Computed values

When Cu4MgCd3Bi4 (P-43m) is calculated with PET-OMAD-S (machine-learned potential) (remark: without LO-TO splitting), the top zone-centre optical mode is 189 cm-1.
In experiments on AlCuS2 (chalcopyrite, I-42d), the band gap is 3.49 eV (direct). When AlCuS2 (No. 160) is calculated with GAM, the theoretical direct band gap is 0.174 eV.
When C6H14AgN4O12 (No. 2) (-1% biaxial strain in the (001) plane) is calculated with r2SCAN+D3(BJ), the longest Ag–X distance (X = first-shell neighbor) is 2.170 angstrom and the strain component in the direction normal to (001) is 0.909 %.
When Br4CuIn (No. 12) is calculated with HSE06 hybrid DFT (remark: doubtful: the differences between the cells may be largely numerical noise or rounding), the theoretical direct band gap is 1.081 eV.
When Ag5Ga3 (No. 12) is calculated with GGA-PBEsol, the N(E) within ~0.2 eV of EF is 0.270 states/eV per atom.
When CrIr5As (P4/mmm) is calculated with GGA-PBEsol, the magnetic moment is 0.11 Bohr magnetons per atom.
When CoV2 (No. 140) is calculated with GGA-PBEsol, the N(E) within ~0.2 eV of EF is 1.101 states/eV per atom.
We ran CAM-B3LYP on PbAl2SnO6 (Amm2) and found that its theoretical direct band gap is 5.660 eV and its median energy of optical transitions is 11.89 eV.
We ran rev-vdW-DF2 on ZnSnSSe (P63mc) (+1% biaxial strain in the (0001) plane) and found that its average electron effective mass is 0.42 m₀.
We ran HISS on PSb2Sc4Se (No. 123) (on the lattice of Sc4As2PSe) and found that its N(E) within ~0.2 eV of EF is 0.185 states/eV per atom, its GH is 71.92 GPa, its Young's modulus E in the Hill approximation is 182.8 GPa, its elastic stiffness coefficient c11 is 314.8 GPa, its elastic stiffness coefficient c12 is 39.16 GPa and its elastic stiffness coefficient c13 is 43.62 GPa.
We ran MACE-MPA-0 (machine-learned potential) on InMn2Pt (No. 216) and found that its GH is 26.78 GPa, its Young's modulus E in the Hill approximation is 75.13 GPa, its elastic stiffness coefficient c11 is 132.7 GPa, its elastic stiffness coefficient c12 is 127.1 GPa, its elastic stiffness coefficient c44 is 76.38 GPa and its ν_VRH is 0.403.
When UAs (Pm-3m) is calculated with GGA-PBEsol, the Debye temperature ΘD from the average sound velocity is 195.5 K.
When CrO4Sc (No. 141) (started as I41/amd) is calculated with r2SCAN meta-GGA, the N(E) within ~0.4 eV of EF is 0.323 states/eV per atom, the spin polarisation near the Fermi level is 99.81 % and the largest local magnetic moment (spin contribution) is 1.025 μB.
When BaSn (No. 166) is calculated with mBEEF, the ΔEf is -0.36 eV per atom.
We ran r2SCAN meta-GGA on MgCrRh2 (P4/mmm) and found that its V/N is 14.2 Å³ per atom.
When MoNi2Ru3 (No. 38) (-1% uniaxial strain along [100]) is calculated with r2SCAN+rVV10, the V/N is 12.8 Å³ per atom.
When NiPd3Sb4Zr4 (No. 42) is calculated with PBEsol+DMFT, the largest persistent d-electron local moment in the paramagnet is 0.097 μB, the largest instantaneous d-shell magnetic moment is 1.025 μB and the effective mass enhancement is 1.046.
We ran HSE06+D3 on C6H11NO2 (No. 33) (at 8 GPa) and found that its V/N is 6.3 Å³ per atom.
When As4CaIn2Sr2 (No. 12) is calculated with PET-MAD-S 1.6 (machine-learned potential), the lowest zone-center optical phonon frequency (negative if imaginary) is 57.41 cm-1.
We ran DD-PBE0 on BeCaO2 (No. 122) (+1% biaxial strain in the (001) plane) and found that its E_onset (α = 10 μm⁻¹) is 8.351 eV, its reflectance at 589 nm is 7.383 %, its n at 589 nm is 1.746, its extinction coefficient at 589 nm is 0.000, its n at 193 nm is 1.946 and its extinction coefficient at 193 nm is 0.000.
When MgSe4Y2 (No. 82) is calculated with r2SCAN meta-GGA, the V/N is 33.3 Å³ per atom.
Experimentally, Ni3Ta (Pmmn) has a volume of 12.22 Å³/atom (diffraction). When D0a Ni3Ta is calculated with EAM (force field), the V/N is 11.9 Å³ per atom.
When Cu5Hg (No. 189) is calculated with r2SCAN meta-GGA, the V/N is 13.0 Å³ per atom.
We ran DFT-LDA on VCrPt6 (P4/mmm) and found that its N(E) within ~0.2 eV of EF is 1.024 states/eV per atom, its spin polarisation near the Fermi level is 60.53 %, its largest local magnetic moment (spin contribution) is 2.680 μB, its K_MCA (> 0 for an easy axis) is -0.172 MJ/m³ and its M_orb for the most magnetic atomic species is 0.108 μB.
We ran HISS on CoNi8Pt2 (No. 12) and found that its magnetic moment is 0.86 Bohr magnetons per atom.
We ran r2SCAN meta-GGA on Nb4Rh5V (No. 123) (-0.75% biaxial strain in the (001) plane) (remark: doubtful) and found that its energy relative to the unstrained structure is 1.957 meV/atom.
When Ga3Pt4ScSr2 (No. 115) is calculated with SevenNet-l3i5 (machine-learned potential) (remark: without LO-TO splitting), the top zone-centre optical mode is 213 cm-1.
We ran r2SCAN meta-GGA on CPb3 (No. 59) and found that its D_calc is 9.077 g/cm³, its mean NN distance is 2.283 angstrom, its unit cell dimension a is 3.627 angstrom, its b is 8.279 angstrom, its c is 7.721 angstrom and its mean distance d_avg of the 4 nearest atoms from the C site is 2.294 angstrom.
We ran GFN1-xTB (tight binding) on AlAsGa4P4 (No. 44) (+4.5% shear strain between [100] and [010]) and found that its energy relative to the unstrained structure is 3.688 meV/atom and its shear stress is 1.175 GPa.
When BaLa4Sr4 (No. 139) is calculated with SevenNet-l3i5 (machine-learned potential), the lowest zone-center optical phonon frequency (negative if imaginary) is 45.95 cm-1.
We ran PET-MAD-S 1.6 (machine-learned potential) on Hg2MgPd5 (No. 139) and found that its ΔEf is -0.34 eV per atom.
When RhPd2Pt2 (C2/m) (on the lattice of RhNi2Pt2) is calculated with PBEsol+SOC, the N(E) within ~0.2 eV of EF is 1.521 states/eV per atom.